Computed values

Hg2Ge2O5 [No. 5] by DFT (r2SCAN) → net magnetization 0.00 μ_B/atom
silicon pyrophosphate [No. 14] by hybrid DFT (HSE06) → theoretical bandgap 7.50 eV
AlTi4N3 [P63/mmc] by DFT (r2SCAN) → crystallographic density Dx 4.81 g cm⁻³, energy relative to competing phases -23 meV per atom, cohesive energy Ec 6.23 eV/atom, Fermi-level density of states 0.15 per eV per atom; vs expt.: density = 4.6 g/cm³ (polycrystal, under 1 vol% TiN)
Ca2WH7 [C2/m] by DFT (r2SCAN) → theoretical bandgap 0.10 eV
K2GeF6 [P-3m1] by hybrid DFT (HSE06) → theoretical bandgap 8.84 eV
Hf5CN4 [R-3m] by DFT (r2SCAN) → spectral width of the hyperbolic region 0.00 eV, chroma 34, L* colour parameter 94, a* (+ red, − green) -7, b* value 33, lowest plasma energy ħω_p over all polarisations 6.90 eV
PtK3H6 [No. 164] by DFT (r2SCAN) → crystallographic density Dx 2.53 g cm⁻³, energy relative to competing phases 36 meV per atom, cohesive energy Ec 2.64 eV/atom, Fermi-level density of states 0.12 per eV per atom
witherite (barium carbonate) by DFT (r2SCAN) → crystallographic density Dx 4.29 g cm⁻³, energy relative to competing phases -391 meV per atom, cohesive energy Ec 6.09 eV/atom; vs expt.: density = 4.27 g/cm³ (orthorhombic, given as specific gravity)
Mg2NF [No. 141] by r²SCAN+rVV10 → cell volume per atom 10.8 A^3/atom; vs expt.: volume = 11.00 Å³/atom (diffraction)
CdBrF [Pnma] by DFT (r2SCAN) → crystallographic density Dx 5.23 g cm⁻³, energy relative to competing phases 46 meV per atom, cohesive energy Ec 2.83 eV/atom
PtRh2CaB2 [No. 65] by r²SCAN, for the best-conducting or the mean polarisation → energy ħω_pl of the lowest plasma resonance (highest-conductivity or mean polarisation) 12.29 eV
cobalt phosphosulfide [No. 29] by hybrid DFT (HSE06) → theoretical smallest valence-to-conduction band separation at the same k-point 2.55 eV
ZrMgS2 [No. 194] by DFT (r2SCAN) → total (electronic + ionic) dielectric constant 16.3
Zr2MgN3 [No. 12] by DFT-PBEsol → enthalpy of formation -1.64 eV/atom
Ag2LiNaO2 [No. 72] by DFT (r2SCAN) → cell volume per atom 13.6 A^3/atom
Ag3Pt [No. 221] by r²SCAN, from the Fermi surface → average Drude plasma frequency 7.18 eV